Compound  Space group  Case  Theory  Remark  Result  measured
In3Ga3P4Sb2  Pmm2  Ge substituting for P (site 4 of 4), 1 in 8  DFT-HSE06  -  calculated max. energy gap near E_F 0.538 eV; calculated energy of the lowest unoccupied state relative to the highest occupied state 0.000 eV  -
triclinic AgP2BiS6  P-1  substitutional Cl on the S site (ClS) (site 2 of 6), 1 of 24 replaced  DFT-HSE06  -  calculated max. energy gap near E_F 1.679 eV; calculated energy of the lowest unoccupied state relative to the highest occupied state 0.000 eV  undoped AgP2BiS6 (P-1): band gap = 1.7 eV (powder, 295 K, diffuse reflectance)
orthorhombic perovskite potassium niobate  -  -  DFT (LDA)  -  calculated max. energy gap near E_F 2.037 eV; calculated energy of the lowest unoccupied state relative to the highest occupied state 2.037 eV  -
orthorhombic TlCrO2Cl2  Pmm2  -  DFT-HSE06  -  calculated max. energy gap near E_F 2.598 eV; calculated energy of the lowest unoccupied state relative to the highest occupied state 2.598 eV; maximum site-projected spin moment 2.923 μB  -
M-yttrium niobate  -  substitutional La on the Nb site (LaNb), 1 of 4 replaced  DD-r2SCANH  doubtful  calculated max. energy gap near E_F 3.269 eV  undoped YNbO4 (monoclinic fergusonite, C2/c): band gap = 4.55 eV (powder, UV-vis diffuse reflectance)
monoclinic mercury(II) cyanamide (HgCN2)  P21/c  substitutional As on the C site (AsC), 1 of 8 replaced  DD-r2SCANH  doubtful  calculated max. energy gap near E_F 1.960 eV  -
Y2ZrO5  C2/c  neutral Zr-on-Y antisite, 32-atom cell  DFT-HSE06  -  calculated max. energy gap near E_F 5.517 eV; calculated energy of the lowest unoccupied state relative to the highest occupied state 0.000 eV  -
triclinic K4PdP2S8  P-1  substitutional Te on the S site (TeS) (site 4 of 4), 1 of 16 replaced  DFT (LDA)  -  calculated max. energy gap near E_F 1.449 eV; calculated energy of the lowest unoccupied state relative to the highest occupied state 1.449 eV  -
Sc3InGaN5  Imm2  Ge substituting for In, 1 in 5  DFT-HSE06  -  calculated max. energy gap near E_F 2.018 eV; calculated energy of the lowest unoccupied state relative to the highest occupied state 0.000 eV  -
AcOCl  P4/nmm  neutral Ac vacancy, 24-atom cell  PBEsol+SOC  -  calculated max. energy gap near E_F 3.906 eV; calculated energy of the lowest unoccupied state relative to the highest occupied state 0.000 eV  -
tetragonal Ta2RuNiSn2  I-42d  -  DFT-HSE06  -  calculated max. energy gap near E_F 0.641 eV; calculated energy of the lowest unoccupied state relative to the highest occupied state 0.641 eV  -
bunsenite (nickel oxide)  -  substitutional C on the O site (CO), 1 of 16 replaced  r2SCANh  not the ground state  calculated max. energy gap near E_F 1.067 eV; net spin magnetization integrated over the cell 28 μB; maximum site-projected spin moment 1.733 μB  undoped NiO (rocksalt, Fm-3m): band gap = 3.8 eV (reflectance)
monoclinic Ge2BiSb3Te8  Cm  substitutional Pb on the Sb site (PbSb) (site 2 of 3), 1 of 9 replaced  DFT-HSE06  -  calculated max. energy gap near E_F 0.279 eV; calculated energy of the lowest unoccupied state relative to the highest occupied state 0.000 eV  -
TlGeVCl6  P312  Cd substituting for Tl, 25% Cd  N12  doubtful: the cells may differ in a second way, such as a distortion that only some of them made, so their differences needn't come from the stated change  calculated max. energy gap near E_F 0.862 eV  -
monoclinic ordered GeS0.5Se1.5  Cm  substitutional Te on the Se site (TeSe) (site 1 of 3), 1 of 18 replaced  HSE06+D3(BJ)  -  calculated max. energy gap near E_F 1.936 eV; calculated energy of the lowest unoccupied state relative to the highest occupied state 1.936 eV  -
tetragonal Ga2AlPSb2  I-4m2  neutral antisite Sb on the Ga sublattice (SbGa), 30-atom host supercell  DD-PBE0  -  calculated max. energy gap near E_F 0.680 eV; calculated energy of the lowest unoccupied state relative to the highest occupied state 0.680 eV  -
Cd5HgSe6  P31m  -  TASK  -  calculated max. energy gap near E_F 1.641 eV; calculated energy of the lowest unoccupied state relative to the highest occupied state 1.641 eV  -
monoclinic potassium perrhenate (KReO4)  C2/c  -  DFT-HSE06  -  calculated max. energy gap near E_F 5.421 eV; calculated energy of the lowest unoccupied state relative to the highest occupied state 5.421 eV  -
rhombohedral Al7P3As4  R3m  substitutional Si on the Al site (SiAl) (site 2 of 7), 1 of 21 replaced  DFT-PBEsol  -  calculated max. energy gap near E_F 1.029 eV; calculated energy of the lowest unoccupied state relative to the highest occupied state 0.000 eV  -
rhombohedral tellurium trioxide (TeO3)  R-3c  substitutional W on the Te site (WTe), 1 of 8 replaced  evGW0@r2SCAN  -  calculated max. energy gap near E_F 3.938 eV; calculated energy of the lowest unoccupied state relative to the highest occupied state 3.938 eV  undoped TeO3 (R-3c): band gap = 3.1 eV (reanalysis of a published diffuse reflectance spectrum)
monoclinic In4Al3P3As4  Cm  substitutional Si on the Al site (SiAl) (site 2 of 3), 1 of 9 replaced  GAM  doubtful  calculated max. energy gap near E_F 0.219 eV  -
GdBiO4  C2/c  -  DFT-HSE06  -  calculated max. energy gap near E_F 2.858 eV; calculated energy of the lowest unoccupied state relative to the highest occupied state 2.357 eV; maximum site-projected spin moment 6.939 μB  -
tetragonal zinc bromide (ZnBr2)  P42/nmc  substitutional Cu on the Zn site (CuZn), 1 of 8 replaced  M06-SX  -  calculated max. energy gap near E_F 3.558 eV; calculated energy of the lowest unoccupied state relative to the highest occupied state 0.000 eV; net spin magnetization integrated over the cell 1 μB; maximum site-projected spin moment 0.396 μB  -
YScN2  C2/m  neutral Y-on-Sc antisite (site 2 of 2), 32-atom cell  GW (G0W0@HSE06)  -  calculated max. energy gap near E_F 0.902 eV; calculated energy of the lowest unoccupied state relative to the highest occupied state 0.902 eV  -
Si7Ge2Sn5  P1  neutral Si-on-Sn antisite (site 3 of 5), 42-atom cell  HISS  -  calculated max. energy gap near E_F 0.706 eV; calculated energy of the lowest unoccupied state relative to the highest occupied state 0.706 eV  -
monoclinic Y2Sc3InN6  C2  neutral Sc vacancy (VSc) (site 2 of 3), 36-atom host supercell  RS-DDH  doubtful: the moment doesn't fit the electron count, so bands are partly filled on this k-mesh  calculated max. energy gap near E_F 1.215 eV; calculated energy of the lowest unoccupied state relative to the highest occupied state 0.000 eV; net spin magnetization integrated over the cell 2 μB; maximum site-projected spin moment 0.424 μB  -
monoclinic Rb2CaBr4  C2/m  substitutional Te on the Br site (TeBr) (next to 2 Ca), 1 of 20 replaced  BEEF-vdW  -  calculated max. energy gap near E_F 2.708 eV; calculated energy of the lowest unoccupied state relative to the highest occupied state 0.718 eV  -
tetragonal MgZn2S3  I-4m2  neutral interstitial S (S_i), 30-atom host supercell  DD-PBE0  -  calculated max. energy gap near E_F 3.984 eV; calculated energy of the lowest unoccupied state relative to the highest occupied state 3.984 eV  -
PbCd5Se6  R3  Sb substituting for Se (site 2 of 4), 1 in 24  PBEsol+D3(BJ)  -  calculated max. energy gap near E_F 0.674 eV; calculated energy of the lowest unoccupied state relative to the highest occupied state 0.000 eV  -
rhombohedral GaAl6P2As5  R3m  neutral As vacancy (VAs) (site 3 of 5), 42-atom host supercell  r2SCANh  doubtful  calculated max. energy gap near E_F 0.472 eV; net spin magnetization integrated over the cell 0.500 μB; maximum site-projected spin moment 0.051 μB  -
double perovskite barium indium tantalate  -  substitutional Ca on the Ba site (CaBa), dopant: Ca, 12.5%  GW (G0W0@PBEsol)  -  calculated max. energy gap near E_F 5.870 eV; calculated energy of the lowest unoccupied state relative to the highest occupied state 5.870 eV  -
stannite Cu2HgGeS4  I-42m  Pt substituting for Ge, 1 in 4  DFT-HSE06  -  calculated max. energy gap near E_F 0.344 eV; calculated energy of the lowest unoccupied state relative to the highest occupied state 0.344 eV  undoped Cu2HgGeS4 (high-temperature orthorhombic, Pmn21): band gap = 1.6 eV